Simulation summary

Task: estimate the DFT (r2SCAN) result for Ta2NbWO8 in Imm2 (-0.8% biaxial strain in the (001) plane).
Answer: density of states within about 0.4 eV of the Fermi level 0.364 states/eV per atom

Q: What does DFT-PBEsol give for ordered Ga1.5Al0.5O3 in Cm?
A: The shortest distance from O to its first shell of neighbours is 1.834 Å and the longest distance from O to its first shell of neighbours is 2.068 Å.

Task: estimate the WC result for ordered LiTa0.5Nb0.5Se3 in R3.
Answer: theoretical smallest direct gap 0.434 eV

Q: What does DFT-PBEsol give for CsCl-type SiRu in Pm-3m?
A: The lattice constant a is 2.909 Å, the density is 8.711 g/cm³, the mean distance to the nearest neighbour is 2.519 Å, the shortest distance from Ru to its first shell of neighbours is 2.519 Å and the longest distance from Ru to its first shell of neighbours is 2.519 Å.
Experiment gives it a = 2.9 Å (α, CsCl type) and a density of 8.5 g/cm³ (β, B2).

Q: What does DFT (r2SCAN) give for rutile HfO2 in P4_2/mnm (under uniaxial strain of +3.6% in the [100] direction)?
A: The mean electronic relative permittivity is 4.367.
Experiment gives unstrained HfO2 (phase not stated) an electronic permittivity of 4 (from refractive index squared).

Q: What does DFT-PBEsol give for ordered Ba0.5Sr0.5Hf0.5Zr0.5O3 in R-3m (under uniaxial strain of -1% in the [1-100] direction)?
A: The lattice constant a is 5.821 Å, the lattice constant c is 28.80 Å, the density is 6.921 g/cm³, the mean distance to the nearest neighbour is 2.233 Å, the shortest distance from O to its first shell of neighbours is 2.054 Å and the longest distance from O to its first shell of neighbours is 2.082 Å.

Q: What does SevenNet-l3i5 (machine-learned potential) give for ordered Sn0.5Ge0.5S1.5Se0.5 in P1 (+3% (001) biaxial strain, out-of-plane dimension fixed)?
A: The energy relative to the unstrained cell is 3.838 meV/atom and the mean in-plane stress, positive in tension is 0.663 GPa.

Task: estimate the SCAN result for ordered Sn0.5Ge0.5O2 in P2/c (ε_biax = +2% in the (001) plane).
Answer: electron effective mass 0.18 electron masses

Q: What does DFT (LDA) give for calcite-type ZnCO3?
A: The electron effective mass is 0.69 electron masses.

Q: What does DFT (r2SCAN) give for Au2Ag7Sn3 in Amm2 (+2.4% shear deformation between [010] and [100])?
A: The theoretical band gap is 0.00 eV.

Task: estimate the rSCAN result for Li2AuAgSn2 in P-6m2 (ε_biax = -2% in the (0001) plane).
Answer: theoretical band gap 0.00 eV

Q: What does DFT-PBE give for ordered Al0.5Ga0.5 in P4/mmm (under an applied pressure of 6 GPa)?
A: The mean Fermi velocity is 15.16 10⁵ m/s.

Q: What does PET-MAD-S 1.6 (machine-learned potential) give for La3InC in Pm-3m?
A: The formation energy is -0.50 eV per atom.

Task: estimate the PBE0 result for SiHfO4 in Cmmm.
Answer: theoretical smallest direct gap 4.266 eV

Task: estimate the rev-vdW-DF2 result for Sc2GeSb2Se7 in P-3m1 (+0.75% biaxial strain in the (0001) plane).
Answer: energy relative to the unstrained cell 0.823 meV/atom and mean in-plane stress, positive in tension 0.723 GPa

Task: estimate the PBE0@PBE result for WSSe in P-6m2 (ε_biax = +1.5% in the (0001) plane).
Answer: theoretical smallest direct gap 2.420 eV
Experimentally, WSSe (alloy, P63/mmc) has an optical gap of 1.77 eV (1 layer, micro-photoluminescence peak).

Q: What does DFT-PBEsol give for Sn2GeTe3 in P-3m1 (ε_biax = +2% in the (0001) plane)?
A: The strain normal to the (0001) plane is -2.397 %.

Q: What does DFT-PBE give for PdCuIn in P3m1?
A: The density of states within about 0.2 eV of the Fermi level is 0.362 states/eV per atom.

Q: What does SevenNet-l3i5 (machine-learned potential) give for Mg4YNbO8 in I-4?
A: The lowest optical phonon at the zone centre (negative if imaginary) is 88.69 cm⁻¹.

Task: estimate the DFT-PBEsol result for ScCuOTe in Pmm2.
Answer: lattice constant a 3.858 Å, lattice constant b 4.070 Å, lattice constant c 4.508 Å, density 5.914 g/cm³, mean distance to the nearest neighbour 2.180 Å and shortest distance from Te to its first shell of neighbours 2.526 Å

Task: estimate the PET-OMat-S (machine-learned potential) result for ilmenite-type MnNiO3 (under uniaxial strain of +1.5% in the [1-100] direction) (remark: not the ground state).
Answer: volume 10.0 Å³ per atom

Q: What does DFT (LDA) give for CdZnSe2 in P3m1 (remark: doubtful: it includes the strain energy of another functional's geometry)?
A: The formation energy is -0.52 eV per atom.

Task: estimate the DFT-PBEsol result for SnZrSi2O8 in Amm2 (under an applied pressure of 1.5 GPa).
Answer: theoretical band gap 2.73 eV

Task: estimate the MACE-MPA-0 (machine-learned potential) result for Ti12In2TlSn in P-6m2.
Answer: shear modulus (Hill average) 16.57 GPa, Young's modulus (Hill average) 47.35 GPa, elastic constant C11 136.4 GPa, elastic constant C12 130.6 GPa, elastic constant C13 67.08 GPa and elastic constant C33 194.8 GPa